Formula & Symmetry & System & Functional & Remark & Result & experimental value \\
\hline
Si3C & Imm2 & - & hybrid DFT (HSE06) & - & atomic volume 14.9 A^3/atom & - \\
MnP-type NiSi & - & ε_[100] = +1%, uniaxial & DFT (PBEsol) & without LO-TO splitting & top zone-centre optical mode 413 cm-1 & NiSi (Pnma): highest zone-centre phonon 398 cm⁻¹ (film, Raman scattering at room temperature) \\
CrSi$_{2}$ & Fddd, No. 70 & (001) plane strained biaxially by +1% & PET-OMat-S (machine-learned potential) & - & lowest ω$_{opt}$(Γ) (< 0 if imaginary) 182.8 cm-1 & - \\
Ba$_{3}$SrZn$_{4}$O$_{8}$ & Pm, No. 6 & - & hybrid DFT (HSE06) & doubtful: it includes the strain energy of another functional's geometry & mixing enthalpy with respect to Pnma SrZnO$_{2}$ and Pnma BaZnO$_{2}$ 8.462 meV/atom & - \\
LuTe & P-6m2 & - & DFT (r2SCAN) & - & density 9.051 g/cc; mean distance to the closest neighbouring atom 3.054 angstrom; unit cell dimension a 4.017 angstrom; lattice parameter c 3.973 angstrom; mean bond length between the Lu site and its 6 nearest neighbours 3.054 angstrom & - \\
ZnSi & Pnma, No. 62 & - & PET-OMat-S (machine-learned potential) & - & formation energy 0.27 eV/atom & - \\
RbNaPtF6 & P312 & - & r2SCAN+SOC & - & atomic volume 18.4 A^3/atom & - \\
HfSn$_{2}$PtS$_{8}$ & C2/m, No. 12 & (100) plane strained biaxially by -1.5% & PET-OMAD-S (machine-learned potential) & without LO-TO splitting & top zone-centre optical mode 329 cm-1 & - \\
B$_{4}$PAsSb$_{2}$ & R3m, No. 160 & ε_[11$\bar{2}$0] = +1%, uniaxial & PET-OMAD-S+D3(BJ) (machine-learned potential) & - & strain-induced change in total energy 0.981 meV/atom; σ (uniaxial, tension positive) 2.100 GPa & - \\
Ti$_{2}$Rh$_{2}$Co$_{3}$Ni & Fmmm, No. 69 & ε_[001] = +1.2%, uniaxial & mBEEF & - & near-Fermi-level density of states (DOS, window half-width ≈ 0.2 eV) 0.744 states/eV per atom & - \\
Ti2Ge & I4/mcm & - & DFT (PBEsol) & - & atomic volume 15.8 A^3/atom & - \\
orthorhombic LaLuO$_{3}$ & - & (001) plane strained biaxially by -1% & DFT (PBEsol) & without LO-TO splitting & top zone-centre optical mode 635 cm-1 & - \\
CdPbP2 & I-42d & - & BEEF-vdW & - & atomic volume 28.4 A^3/atom & - \\
TiCu$_{3}$ & Pmmn, No. 59 & ε_[010] = -3%, uniaxial & r2SCAN+D3(BJ)-ATM & - & near-Fermi-level density of states (DOS, window half-width ≈ 0.2 eV) 0.621 states/eV per atom; strain-induced change in total energy 5.482 meV/atom; σ (uniaxial, tension positive) -4.910 GPa & - \\
Sn$_{2}$PbSi & I$\bar{4}$2d, No. 122 & - & DFT (r2SCAN) & - & formation energy 0.16 eV/atom & - \\
ScMnCuPt & F$\bar{4}$3m, No. 216 & - & HISS & - & calculated E$_{gap}$ 0.00 eV & - \\
AgCuAl2Se4 & I-42m & - & BEEF-vdW & - & θ$_{D}$^el 244.1 K & - \\
Sc$_{2}$Mg & Cmcm, No. 63 & - & DFT (r2SCAN) & - & atomic volume 23.9 A^3/atom & - \\
NbW3CN3 & P3m1 & - & DFT (PBEsol) & - & elastic stiffness c33 757.0 GPa; elastic stiffness c44 153.1 GPa; Voigt-Reuss-Hill Poisson ratio ν$_{VRH}$ 0.283; longitudinal sound velocity v$_{l}$ (polycrystalline) 6.748 km s⁻¹; transverse acoustic velocity v$_{T}$ in polycrystalline form 3.714 km s⁻¹; θ$_{D}$^el 566.6 K & - \\
ZrSiC$_{2}$ & P6$_{3}$mc, No. 186 & - & PET-OMAD-S+D3(BJ) (machine-learned potential) & - & formation energy 0.01 eV/atom & - \\
ScSb$_{2}$O$_{4}$Cl & P4/mmm, No. 123 & - & mBJ & - & calculated E$_{gap}$ 1.92 eV & - \\
CoCuSn4 & P4/mmm & - & PBEsol+DMFT & - & highest long-lived on-site d-electron moment in the paramagnetic (PM) phase 0.172 Bohr magnetons; largest unscreened (instantaneous) d-shell local moment 1.355 Bohr magnetons; quasiparticle mass enhancement 1.213 & - \\
Ni$_{2}$Ga$_{2}$Sn & P$\bar{3}$m1, No. 164 & (0001) plane strained biaxially by -1.5% & DFT (PBEsol) & doubtful & strain-induced change in total energy 5.022 meV/atom & - \\
CrNi$_{2}$Pd & P4/mmm, No. 123 & - & DFT (r2SCAN) & - & calculated E$_{gap}$ 0.00 eV & - \\
SrAg$_{3}$Ga$_{2}$ & P6/mmm, No. 191 & - & DFT (PBEsol) & - & near-Fermi-level density of states (DOS, window half-width ≈ 0.2 eV) 0.493 states/eV per atom; ħω_p (directional average) 5.282 eV; ω$_{p}$ (basal plane) 4.482 eV; c-axis Drude plasma frequency 6.596 eV; mean ρ$_{0}$ × λ over crystal directions 13.71 10⁻¹⁶ Ω m²; resistivity–mean free path product in the basal plane 15.69 10⁻¹⁶ Ω m² & - \\
LaRu$_{2}$Al$_{2}$B & P4/mmm, No. 123 & - & optB88-vdW & - & near-Fermi-level density of states (DOS, window half-width ≈ 0.2 eV) 0.365 states/eV per atom & - \\
VZrTa$_{2}$Ge$_{2}$ & I4mm, No. 107 & - & HSE12s & - & atomic volume 17.4 A^3/atom & - \\
SrCaAgAs & F-43m & - & hybrid DFT (HSE06) & - & calculated E$_{gap}$ 0.17 eV & - \\
NiCuTe & F-43m & - & HISS+SOC & - & calculated E$_{gap}$ 0.00 eV & - \\
tetragonal GeS2 & I-42d & - & rev-vdW-DF2 & - & atomic volume 23.4 A^3/atom & volume 22.88 Å³/atom (diffraction) \\
Cd2HgSSe2 & P3m1 & - & HSE03 & - & calculated E$_{gap}$ 0.69 eV & - \\
Cd$_{3}$Zn$_{2}$Al & Cmmm, No. 65 & - & PET-OMAD-S (machine-learned potential) & - & atomic volume 18.7 A^3/atom & - \\